Simulation summary

We ran r2SCAN meta-GGA on rhombohedral silver indium diselenide (R3̄m) and found that its mean atomic volume is 23 Å^3/atom. In the lab, AgInSe2 (I-42d) shows a volume of 27.27 Å³/atom (diffraction).